Computed values

When monoclinic hafnia (0 0 1) in P2₁/c (film 7.9 angstroms in thickness) is calculated with GGA-PBEsol (remark: doubtful: it includes the strain energy of another functional's geometry), the surface formation energy is 1.55 J/m2.
We ran GGA-PBE on CsCl-type cobalt aluminide and found that its volume is 11.6 Å³ per atom.
In the lab, FeTe (P4/nmm) shows a work function of 4.43 eV (film, 10 layers, (001) face, UPS). When the (10-10) surface of hexagonal FeTe in P63/mmc (7.1 Å film) is calculated with DFT-LDA, the work function is 4.70 eV.
We ran MACE-MPA-0 (machine-learned potential) on Ir₂MoZrSi₂ in Pmn2₁ and found that its lowest optical phonon frequency at Γ (imaginary shown as negative) is 79.01 cm^-1.
When AlTlPAs in P3m1 is calculated with WC, the calculated E_gap is 0.00 eV.
We ran r²SCAN on neutral Alᵢ in Al₂CuMg in Cmcm (32-site supercell) and found that its density of states N(E) averaged over approximately E_F ± 0.4 eV is 0.239 states/eV per atom.
We ran PBE+D3(BJ) on GeSiCSn (11-20) in P3m1 (film 3.8 angstroms in thickness) and found that its calculated E_gap is 0.75 eV.
We ran optB86b-vdW on a (100) surface slab of ordered W₀.₅Mo₀.₅Si₂ (thickness ≈ 8 Å, indexed as {001} in the underlying tetragonal cell, As substituted for the outermost Si) and found that its density of states N(E) averaged over approximately E_F ± 0.2 eV is 0.745 states/eV per atom.
In experiments on Te (P3121), a = 4.45, c = 5.95 Å (hexagonal, helical chains, 295 K) and the density is 6.24 g/cm³ (hexagonal (trigonal symmetry), 298 K). We ran PBE+D3(BJ) on trigonal tellurium in P3₁21 and found that its c is 5.968 Å, its density is 6.571 g cm⁻³, its mean NN distance is 2.907 Å and its average distance from Te to its 2 nearest neighbors is 2.907 Å.
When the (11-20) surface of ZrWC2 in P-6m2 (9.1 Å film) is calculated with GGA-PBEsol, the density of states N(E) averaged over approximately E_F ± 0.2 eV is 0.616 states/eV per atom.
We ran r²SCAN on RuScBiTiO₆ in R3 (remark: doubtful: it includes the strain energy of another functional's geometry) and found that its formation energy is -2.26 eV/atom.
We ran HSE03 on a (11-20) surface slab of ordered In₀.₅Al₀.₅P (≈8-Å-thick layer, film plane {110} in the underlying cubic frame, outermost P exchanged for Sb) and found that its calculated E_gap is 1.80 eV.
When MnCoKAs₂ (1 0 0) in I-4m2 (film 5.7 angstroms in thickness) is calculated with PW91, the density of states N(E) averaged over approximately E_F ± 0.2 eV is 0.486 states/eV per atom and the highest spin magnetic moment among all atomic sites is 3.370 Bohr magnetons.
When ordered Cd₀.₈Zn₀.₂Te (1 0 0) in Imm2 (film 4.6 angstroms in thickness) is calculated with GGA-PBEsol, the ionisation energy is 5.43 eV.
We ran MACE-MPA-0 (machine-learned potential) on Cd2SeSO8 in Pm and found that its G_H is 23.33 GPa, its VRH Young's modulus is 61.07 GPa, its frequency of the highest optical mode at Γ in the computed cell is 1078 cm^-1 and its ΔE_mix vs. Pmn21 CdSO₄ and Pmn21 CdSeO₄ is 1.908 meV/atom.
When Ge (Fd-3m) is measured, the surface energy is 1.06 J/m² ({111} implied). When the (0001) surface plane of germanium (Ge) in P6₃/mmc (film 7.4 angstroms in thickness) is calculated with LDA (VWN) (remark: doubtful: it includes the strain energy of another functional's geometry), the surface formation energy is 0.53 J/m2.
Measurements on CsBr (Pm-3m) find an ionisation energy of 7.29 eV (photoelectric threshold). When CsCl-type cesium bromide (1 1 0) (film 6.0 angstroms in thickness) is calculated with GGA-PBE, the ionisation energy is 5.25 eV.
We ran GGA-PBE on ordered PbS₀.₂Se₀.₈ (0 1 0) in Immm (film 6.2 angstroms in thickness) and found that its calculated E_gap is 1.28 eV.
When the (0 0 1) surface plane of magnesium titanate (MgTiO₃) in C2/m (film 11.8 angstroms in thickness) is calculated with GGA-PBE, the mean NN distance is 1.913 Å, the vertical distance between the film's topmost and bottommost nuclei is 10.55 Å and the shortest interatomic distance is 1.829 Å.
We ran rVV10 on an atomically thin sheet of Ge₂Al₂Se₅ in P-3m1 (2-layer-thick film) and found that its work function is 5.32 eV.
We ran r²SCAN on P(O) in anatase-type tin dioxide (1 in every 20 substituted) and found that its total magnetization of the cell is 1 Bohr magnetons and its highest spin magnetic moment among all atomic sites is 0.460 Bohr magnetons.
When Sc₂PBr₂Cl in Pmmm is calculated with DFT-LDA, the density of states N(E) averaged over approximately E_F ± 0.4 eV is 0.344 states/eV per atom, the G_H is 39.38 GPa, the VRH Young's modulus is 99.40 GPa and the frequency of the highest optical mode at Γ in the computed cell is 286.8 cm^-1.
We ran GGA-PBEsol on neutral Ga(V) in VGaC₂ in R3m (supercell size: 28 atoms, reference: pure elements) (remark: doubtful) and found that its ΔE_f is 2.67 eV.
We ran HSE06@PBE on the (11-20) surface plane of calcium hydride chloride (CaHCl) in P6₃/mmc (film 7.7 angstroms in thickness) and found that its electron affinity is 1.14 eV.
When W₂HfGeO₈ in Immm is calculated with SevenNet-l3i5 (machine-learned potential) (remark: doubtful: it relaxed to a cell whose proportions differ from the given one's by over 8%), the volume is 11.8 Å³ per atom.
We ran DFT-LDA on Br(Se) (site 3 of 4) in ordered Hf₀.₇₅Ti₀.₂₅Se₂ in P2/m (1 in every 16 substituted) (remark: doubtful: it includes the strain energy of another functional's geometry) and found that its energy of substitution is -0.62 eV.
As measured, TaS2 (P63/mmc) has a work function of 5.6 eV. We ran GGA-PBEsol on an atomically thin sheet of 6R-tantalum disulfide (1-layer) and found that its work function is 5.07 eV.
When neutral Hᵢ in ordered Hf₀.₇₅Zr₀.₂₅O₂ in Pmm2 (supercell size: 24 atoms, reference: pure elements) is calculated with GGA-PBE (remark: doubtful: it includes the strain energy of another functional's geometry), the ΔE_f is 3.02 eV.
We ran GGA-PBEsol on NiTi₃Si₄ in Pm and found that its formation energy is -0.63 eV/atom.
We ran GGA-PBEsol on ZnPbSSe (11-20) in P3m1 (film 7.9 angstroms in thickness) (remark: doubtful: the cells may differ in a second way, such as a distortion that only some of them made, so their differences needn't come from the stated change) and found that its calculated E_gap is 1.55 eV.
When chalcopyrite AGSe (1 1 0) (film 6.4 angstroms in thickness) is calculated with HSE06@PBE, the electron affinity is 3.98 eV.
We ran MACE-MPA-0 (machine-learned potential) on SnTi₃Na₈O₁₂ in C2 and found that its frequency of the highest optical mode at Γ in the computed cell is 620.3 cm^-1.